Co1 Ru1 (R3̄m), at 9 GPa by MACE-MPA-0 (machine-learned potential) -> mean atomic volume 12 Å³/atom
TaW3Cu2 (Cmmm), -1.5% uniaxial strain along [010] by PET-MAD-S 1.6 (machine-learned potential) -> total energy per atom referenced to zero strain 2.720 meV/atom, uniaxial tensile stress (negative in compression) -3.800 GPa
YCuO3 (R-3c), +0.8% biaxial strain in the (0001) plane by DFT (r2SCAN) -> cell length a 5.460 Å, lattice constant c 12.43 Å, calculated density 6.221 g/cm^3, nearest-neighbor distance averaged over all atoms 2.007 Å, minimum first-shell distance around O 1.946 Å, first-shell O bond distance (max.) 1.946 Å
MAX-phase Ti₂GaC, biaxial ε_∥ = +1.5%, (112̄0) plane by DFT (r2SCAN) -> cell length a 3.101 Å, lattice constant c 13.56 Å, calculated density 5.274 g/cm^3, nearest-neighbor distance averaged over all atoms 2.300 Å, minimum first-shell distance around C 2.113 Å, first-shell C bond distance (max.) 2.133 Å [experimental value: unstrained Ti2GaC (MAX phase, P63/mmc): a = 3.07, c = 13.52 Å]
Ca2 Cu3 Ge2 P2 Pd1 (C2), biaxial ε_∥ = +0.8%, (001) plane by SevenNet-0 (machine-learned potential) -> mean atomic volume 17 Å³/atom
C₆H₂B₂Cl₂Se₄ (P1̄) by rev-vdW-DF2 -> m_e* 1.35 mₑ
F5 O1 Tl2 W1 (I4mm) by PET-OMat-S (machine-learned potential) (remark: without LO-TO splitting) -> maximum zone-center phonon frequency (no LO-TO splitting) 855 cm^-1
Pd1 V5 (P4/mmm) by PET-OMAD-S (machine-learned potential) -> elastic constant C44 25.51 GPa, polycrystalline Poisson's ratio ν (Hill average) 0.405, polycrystalline P-wave velocity 5.541 km s⁻¹, transverse acoustic velocity v_T in polycrystalline form 2.211 km s⁻¹, Debye temperature (elastic) 315.4 K
F6 Ga1 Sc1 (R3̄) by hybrid DFT (HSE06) -> calculated electronic band gap 9.2 eV
B1 Ga4 P5 (I4̄m2) by LAK -> formation energy per atom -0.4 eV atom⁻¹
Ni1 Si2 Ti2 (P4/mbm) by HSE12+SOC -> mean atomic volume 14 Å³/atom
PbS (lead sulfide) (Pm3̄m) by mBEEF -> mean atomic volume 24 Å³/atom [experimental value: PbS (Fm-3m): volume = 25.91 Å³/atom (150 K, diffraction)]
Al1 As2 Ga2 Sb1 (P3m1) by DFT (r2SCAN) -> elastic constant C44 32.23 GPa, polycrystalline Poisson's ratio ν (Hill average) 0.250, Vickers hardness (empirical model) 5.798 GPa, polycrystalline P-wave velocity 4.863 km s⁻¹, transverse acoustic velocity v_T in polycrystalline form 2.808 km s⁻¹, Debye temperature (elastic) 317.9 K
Hf2ZrCrN4 (Pmmm) by PET-OMat-S (machine-learned potential) -> mean atomic volume 11 Å³/atom
C5 Fe1 O5 (C2/c), biaxial ε_∥ = -1.2%, (100) plane by HSE06+D3 -> first-shell C bond distance (max.) 1.146 Å
Cd1 Na2 Se4 Si1 (I4̄2m) by DFT (r2SCAN) -> median energy of optical transitions 6.133 eV
ordered In₀.₆Ga₀.₄P₀.₄As₀.₆ (R3m) by PET-OMat-S (machine-learned potential) (remark: without LO-TO splitting) -> maximum zone-center phonon frequency (no LO-TO splitting) 315 cm^-1
Co2 Fe1 Mn1 Pt8 (P3̄1m) by MACE-MPA-0 (machine-learned potential) -> frequency of the lowest Γ-point optical mode (negative values denote imaginary frequencies) 55.66 cm^-1
ReSSe (Pm) by PET-OMat-S (machine-learned potential) (remark: doubtful: it includes the strain energy of another functional's geometry) -> formation energy per atom -0.3 eV atom⁻¹
Ag3 Bi1 Se4 (I4̄2m), biaxial ε_∥ = +2.4%, (001) plane by hybrid DFT (HSE06) -> calculated electronic band gap 0.0 eV
Ga1 In1 O3 (P2/m) by hybrid DFT (HSE06) (remark: doubtful: it includes the strain energy of another functional's geometry) -> formation energy per atom -1.6 eV atom⁻¹
La2ScAlSe6 (Fm-3m) by revTPSS -> m_e* 0.44 mₑ
Ge2 Ni1 P3 (Cm) by PET-OMat-S (machine-learned potential) (remark: without LO-TO splitting) -> maximum zone-center phonon frequency (no LO-TO splitting) 388 cm^-1
Au1 C12 Cl8 N5 O3 (C2) by DFT (PBEsol) (remark: doubtful: it includes the strain energy of another functional's geometry) -> formation energy per atom 0.1 eV atom⁻¹
In2GaAlP4 (P3m1) by DFT (PBEsol) -> Debye temperature (elastic) 355.1 K
YbMn2Ge2 (I4/mmm), -1.6% biaxial strain in the (001) plane by DFT (r2SCAN) (remark: not the ground state; 4f levels left out) -> calculated electronic band gap 0.0 eV
vysotskite (palladium sulfide), ε_[100] = +1.2%, uniaxial by DFT (PBEsol) -> total energy per atom referenced to zero strain 0.679 meV/atom, uniaxial tensile stress (negative in compression) 1.127 GPa
Mn2 Nb1 W1 (Fm3̄m) by DFT (PBEsol) -> mean atomic volume 13 Å³/atom
ordered In₀.₂₅Ga₀.₇₅Te₀.₅Se₀.₅ (Cm), ε_[010] = -3%, uniaxial by M06 -> calculated lowest direct bandgap 1.599 eV
Al1 N4 Sc2 Y1 (C2/m), +2% (010) biaxial strain, out-of-plane dimension fixed by SCAN -> harmonic mean of the directional hole effective masses 0.419 mₑ
ordered Cd₀.₂₅Hg₀.₇₅Ge₀.₅Si₀.₅P₂ (C2) by DFT (r2SCAN) -> avg. NN distance at the Ge site (4 neighbors) 2.425 Å
matlockite-type CaFCl by DD-r2SCANH -> calculated lowest direct bandgap 9.265 eV